First-principles data

In the lab, PdCu3 (Pm-3m) shows a volume of 12.56 Å³/atom (diffraction). Calculations on Cu3Au-type PdCu$_{3}$ with EAM (force field) yield a volume of 13 Å³/atom.

Calculations on ZnAl intermetallic (R-3m) with PBEsol yield a volume of 15 Å³/atom.

Calculations on Hf4Mo3C3N4 (I4mm) with PET-OMat-S (machine-learned potential) yield a volume of 11 Å³/atom.

Calculations on HfSO$_{5}$ (Pnma) with r2SCAN yield a volume of 16 Å³/atom.